Computed values

tetragonal thallium monofluoride (P4/nmm, tetragonal) by rev-vdW-DF2 → V/N 23.2 A^3/atom [expt.: volume = 21.91 Å³/atom (diffraction)]
diboron trioxide-I by r2SCAN, of the electrons alone, at long wavelengths → Δn 0.023, refractive index n 1.656 [expt.: size of the birefringence = 0.033 (hexagonal), refractive index = 1.648 (hexagonal, at 589 nm)]
Ta3Sb5O16 (P1, triclinic) by r2SCAN → computed band-gap energy 2.83 eV
LaTi2O5F (Cm, monoclinic) by PBEsol → formation energy from the elements -3.37 eV per atom
ScTiTaO6 (C2/m, monoclinic) by HSE06 → computed band-gap energy 3.98 eV
TbSc4S5 (P6_3/mmc, hexagonal) by r2SCAN with the coupling to phonons → r2SCAN Sommerfeld coefficient 14.57 mJ/(mol K²)
TaNb3O10 (P1, triclinic) by HSE06 → computed direct gap E_g^dir 4.33 eV
LaInTe2 (R-3m) by r2SCAN+rVV10 (remark: without LO-TO splitting) → ω_max(Γ) 143 cm^-1
titanium(IV) oxide (P2/m, monoclinic) by r2SCAN → ε(0) 197.5 [expt.: TiO2 (tetragonal): static permittivity = 100 (at 1 MHz)]
LiIn3 (I4/mmm, tetragonal) by r2SCAN → net magnetic moment μ 0.00 μB per atom
Li7SbS6 (R3) by r2SCAN → computed Kane energy E_P of the lowest direct interband transition 0.42 eV
AlTeBr3Cl4 (R3m) by r2SCAN+D4 → net magnetic moment μ 0.00 μB per atom
Tm2Cd6Zn (C2/m, monoclinic) by a learned potential, Reuss's bound at 300 K, on a structure that the potential relaxed and DFT didn't → Reuss-averaged bulk modulus B_R at 300 K (ML potential) 63 GPa
Cs2NaTlF6 (Fm-3m, cubic) by r2SCAN → formation energy from the elements -2.69 eV per atom
ScAlTe (P4/nmm, tetragonal), wavelength: 800, thickness: 10 by PBEsol → chroma 4, planar-surface α_s 45 %, visible light transmission (VLT) at 10 nm film thickness 25 %, spectral width of the hyperbolic region 0.00 eV, reflectance difference between polarizations at 800 nm 11 points
Na2PdC2 (P-3m1, trigonal) by r2SCAN → theoretical density 3.27 g cm⁻³, energy above the lowest-energy combination of other phases 22 meV per atom, crystal binding energy relative to isolated atoms 4.33 eV per atom
TlLuTe2 (R-3m) by r2SCAN → electronic contribution to the dielectric constant 9.05
BaSrH2I2 (P4mm) by r2SCAN → shear modulus 14 GPa, Young modulus 35 GPa
actinium phosphide (Fm-3m, cubic) by r2SCAN+rVV10 → theoretical density 6.88 g cm⁻³, energy above the lowest-energy combination of other phases -246 meV per atom, crystal binding energy relative to isolated atoms 5.44 eV per atom
Li4AgF5 (C2/m, monoclinic) by r2SCAN → K_0 58 GPa
LiHgI (Cmcm) by r2SCAN+rVV10 → formation energy from the elements -0.86 eV per atom
CdGaSbS (R3m, rhombohedral) by HSE06 → computed direct gap E_g^dir 0.91 eV
Zr5F16 (P4/nnc, tetragonal) by HSE06 → V/N 11.7 A^3/atom
MgBr2 (Ibam) by r2SCAN+rVV10 → V/N 31.6 A^3/atom